Computed values

Q: What does PET-OMat-S (machine-learned potential) give for tin [Ia3̄]?
A: The cell volume per atom is 33 Å³ per atom.
As measured, Sn (I41/amd) has a volume of 27.06 Å³/atom (298 K, diffraction).

Q: What does r2SCAN+D3(BJ) give for Ga₃ScO₆ [R3̄] (R-3 order with 50% unlike pairs)?
A: The cell volume per atom is 10 Å³ per atom.

Q: What does PBE give for Sc₃AlGaN₅ [Imm2] (+0.75% biaxial strain in the (010) plane)?
A: The theoretical minimum direct band gap is 1.089 eV.

Task: estimate the PET-OMat-S (machine-learned potential) result for Au3Cu3Sn2 [Amm2] (-4.5% uniaxial strain along [010], other dimensions held).
Answer: total energy per atom referenced to zero strain 11.82 meV atom⁻¹ and applied uniaxial stress (σ > 0 for tension) -5.072 GPa

Task: estimate the SCAN result for In₅GaP₆ [P3m1] (+1.5% uniaxial strain along [0001]).
Answer: electron effective mass m* 0.08 m_0

Task: estimate the PBE result for V2MoN3 [Immm] (on the lattice of Ti2MoN3).
Answer: total magnetic moment per atom 0.2 μB per atom

Q: What does PBEsol give for a nanosheet of Cd₂SSe (remark: doubtful)?
A: The conduction band minimum below the vacuum level is 4.7 eV.

Q: What does PBE give for ZrTi₃Si₄ [Pm] (-3% biaxial strain in the (001) plane)?
A: The D(E) averaged from about 0.2 eV below to about 0.2 eV above E_F is 0.339 states/eV per atom, the total energy per atom referenced to zero strain is 25.25 meV atom⁻¹ and the ⟨σ_∥⟩ (tension positive) is -8.574 GPa.

Q: What does PBE+rVV10L give for LaPdGa₂ [Cmmm]?
A: The D(E) averaged from about 0.2 eV below to about 0.2 eV above E_F is 0.629 states/eV per atom.

Q: What does PBEsol give for Cs₂Al₂Br₃Cl₃ [Fmm2] (on the lattice of Cs2Tl2Br3Cl3)?
A: The Al-site bond length averaged over the 6 nearest neighbours is 2.837 Å.

Q: What does PET-OMat-S (machine-learned potential) give for dinickel germanide [Pnma]?
A: The cell volume per atom is 12 Å³ per atom.

Q: What does PBEsol give for Sn₂Ge₅Si [P3m1]?
A: The length of lattice vector a is 4.142 Å, the c is 13.64 Å, the ρ is 5.153 g/cc, the mean nearest-neighbour distance is 2.495 Å, the shortest bond length from Ge to its first coordination sphere is 2.425 Å and the longest Ge–neighbour distance in the first coordination sphere is 2.653 Å.

Task: estimate the r²SCAN result for Fe2Nb2O7 [Ima2].
Answer: largest single-site spin moment (m_max) 3.610 Bohr magnetons

Task: estimate the HSEsol result for Pb₅CdTe₆ [C2/m].
Answer: theoretical minimum direct band gap 1.332 eV

Q: What does r2SCAN+D3(BJ) give for Hg₂ZnTe₃ [C2] (remark: doubtful)?
A: The harmonic average of the effective mass of holes over crystal directions is 0.529 m_0.

Task: estimate the PET-OMAD-S (machine-learned potential) result for silicon [C2/m].
Answer: θ_D from the mean sound velocity 553.2 K
When Si (diamond, Fd-3m) is measured, the Debye temperature is 640 K (300 K).

Q: What does PBEsol give for MgZn₃O₄ [Cm] (Cm order with 46% unlike pairs)?
A: The theoretical bandgap energy is 1.3 eV.
In experiments on Mg0.25Zn0.75O (alloy, wurtzite, P63mc), the band gap is 3.8 eV (film, 300 K, optical absorption).

Q: What does PBEsol give for LaYO3 [P3m1] (+0.75% uniaxial strain along [0001]) (remark: doubtful)?
A: The harmonic average of the effective mass of holes over crystal directions is 1.116 m_0.

Task: estimate the PBEsol result for PdMg₃ [Pm3̄m].
Answer: E_f -0.3 eV atom⁻¹

Task: estimate the r²SCAN result for Nb₃Ru₆Co₂Ni [Pmm2] (at 12 GPa).
Answer: D(E) averaged from about 0.4 eV below to about 0.4 eV above E_F 0.893 states/eV per atom

Q: What does PBE+D3(BJ) give for bismuth monotelluride [P3̄m1] (+4.5% shear strain between [0001] and [1-100])?
A: The theoretical bandgap energy is 0.0 eV.

Q: What does PBE+D3(BJ) give for Hf₂TiSnS₈ [Cm] (-3% biaxial strain in the (100) plane)?
A: The longest Ti–neighbour distance in the first coordination sphere is 2.492 Å and the lattice strain Δd/d_0 of the (100) planes is 1.492 %.

Task: estimate the GLLB-SC result for SiGe5N8 [Pm].
Answer: electron effective mass m* 0.29 m_0

Q: What does LDA give for Pb₂AlTaO₆ [P4/mmm] (remark: doubtful: it includes the strain energy of another functional's geometry)?
A: The E_f is -2.6 eV atom⁻¹.